PBEsol gives PuF3 (P6_3/mmc) (uniaxial [11-20] strain of +2.4%) a V/N of 12.9 Å³ per atom.

Experimentally, PtIn2 (Fm-3m) has a volume of 21.37 Å³/atom (diffraction). r²SCAN predicts that PtIn2 (I4/mcm) has a V/N of 20.4 Å³ per atom.

mBEEF predicts that Ti5Ir3 (Im-3m) has a V/N of 14.7 Å³ per atom.

HISS+SOC gives YPdAl5 (P4/mmm) (uniaxial [100] strain of +0.5%) a V/N of 18.2 Å³ per atom.

MACE-MPA-0 (machine-learned potential) gives ZrRu5Si4 (P4/mmm) a V/N of 13.6 Å³ per atom.

PBEsol gives CaNiSn (P4/nmm) a V/N of 21.8 Å³ per atom.

Experiment gives WO2 (P21/c) a volume of 11.09 Å³/atom (diffraction). r²SCAN predicts that WO2 (Pbcn) has a V/N of 11.0 Å³ per atom.

PET-OMat-S (machine-learned potential) predicts that MgZn5S4Se2 (P3m1) has a V/N of 21.8 Å³ per atom.

PBEsol gives Ti4TaGe5 (P4/mmm) a V/N of 15.6 Å³ per atom.

GFN1-xTB (tight binding) gives NbMoWReSe8 (Pmm2) (-0.75% equibiaxial strain in (010)) a V/N of 18.1 Å³ per atom.

PBEsol predicts that CdSnMg2Te4 (I-4) has a V/N of 36.3 Å³ per atom.

HSE06 predicts that Pt2Cu7 (P-31m) has a V/N of 12.9 Å³ per atom.

PET-MAD-S 1.6 (machine-learned potential) gives PdB (Cmcm) a V/N of 10.4 Å³ per atom.

r2SCAN+rVV10 gives ZrMnNi4Te6 (Pm) (remark: doubtful) a V/N of 23.4 Å³ per atom.

HISS predicts that Sc4SbS2 (Cmcm) (-4.5% equibiaxial strain in (001)) has a V/N of 19.2 Å³ per atom.

PBEsol gives Zn8SeTe7 (Pmm2) a V/N of 27.2 Å³ per atom.

In experiments on unstrained Fe2AlB2 (Cmmm), the volume is 9.28 Å³/atom (diffraction). MS-PBEl gives Fe2AlB2 MAB phase (uniaxial [100] strain of +2.4%) a V/N of 9.2 Å³ per atom.

PBEsol gives NbMoMgC (P-3m1) a V/N of 14.9 Å³ per atom.

When Nb (Im-3m) is measured, the volume is 18.07 Å³/atom (diffraction). HISS predicts that Nb (Fd-3m) has a V/N of 18.5 Å³ per atom.

MACE-MPA-0+D3(BJ) (machine-learned potential) predicts that CH4N2Se (P2_1/c) (remark: doubtful: it relaxed to a cell whose proportions differ from the given one's by over 8%) has a V/N of 12.9 Å³ per atom.

PBEsol gives Rb2CaF2I2 (I4/mmm) a V/N of 28.5 Å³ per atom.

PBEsol predicts that Cu2CdSnSeTe3 (Cm) (uniaxial [100] strain of -2%) has a V/N of 27.9 Å³ per atom.

HSE06 predicts that scheelite-type GdAsO4 has a V/N of 12.1 Å³ per atom.

r2SCAN+rVV10 predicts that C5H8Te3 (C2/c) has a V/N of 15.0 Å³ per atom.

PET-OMAD-S (machine-learned potential) predicts that NbPd2Al (P6_3/mmc) has a V/N of 15.9 Å³ per atom.

PBEsol predicts that PdCu2Te6 (P-31m) (+0.5% equibiaxial strain in (0001)) has a V/N of 23.2 Å³ per atom.

EAM (force field) predicts that Ag7Cu (Fm-3m) has a V/N of 16.6 Å³ per atom.

r2SCAN+D3(BJ) gives CGa4Cl6O (R3m) a V/N of 25.2 Å³ per atom.

r²SCAN predicts that Zr2FeSi2 (C2/m) (-0.5% uniaxial strain along [001]) has a V/N of 16.0 Å³ per atom.

PBEsol predicts that Cu2CdPbTe4 (I-42m) has a V/N of 30.3 Å³ per atom.

PBEsol predicts that Na2SnF6 (P-31m) has a V/N of 13.8 Å³ per atom.

r2SCAN+rVV10 predicts that Ge2Ga2Se5 (P-3m1) has a V/N of 21.8 Å³ per atom.